Computed values

[r2SCAN meta-GGA] (010) In3BAs2Sb2 surface in No. 8, film thickness 6.3 Å: valence band maximum below the vacuum level = 4.98 eV
[vdW-DF3-opt1] MgHgS2, (010) film, about 9 Å thick (on the ordered crystal's own axes), with Zn for the outermost Hg: valence band maximum below the vacuum level = 6.21 eV
[HISS] Co2TeO3Cl2 in No. 11, two-dimensional crystal, 1L nanosheet: valence band maximum below the vacuum level = 8.76 eV
[DFT (PBEsol)] CsVCl6 (cesium vanadium chloride) in No. 12, (010)-oriented surface, film thickness 17.2 Å: valence band maximum below the vacuum level = 7.04 eV
[DFT (PBEsol)] CaZrO3 (calcium zirconium oxide) in No. 63, (010)-oriented surface, film thickness 5.2 Å: valence band maximum below the vacuum level = 3.28 eV
[HSE06 hybrid DFT] BaSe3 (barium selenide) in No. 63, (001)-oriented surface, film thickness 14.6 Å: valence band maximum below the vacuum level = 4.88 eV
[DFT (PBEsol)] InBiSe2 (indium bismuth selenide) in No. 160, (11-20)-oriented surface, film thickness 4.2 Å: valence band maximum below the vacuum level = 4.79 eV
[HSE06 hybrid DFT] (101) CoCeGeH surface in No. 129, film thickness 10.4 Å: valence band maximum below the vacuum level = 3.96 eV
[r²SCAN+D4] (11-20) ordered Ba0.5Sr0.5Te surface in No. 160, film thickness 11.7 Å: valence band maximum below the vacuum level = 4.26 eV
[HSE06 hybrid DFT] Mg2ZrO4 (magnesium zirconium oxide) in No. 12, (010)-oriented surface, film thickness 8.3 Å: valence band maximum below the vacuum level = 5.32 eV
[DFT (PBEsol)] InGaP2 in R-3m, (11-20) surface, 4.0 Å film: valence band maximum below the vacuum level = 4.94 eV
[DFT-LDA] GeS in No. 156, two-dimensional crystal, 2-layer slab (remark: doubtful): valence band maximum below the vacuum level = 6.24 eV; vs experimental value: GeS (orthorhombic (GeS-type, Pnma)): ionisation energy 5.7 eV (photoemission)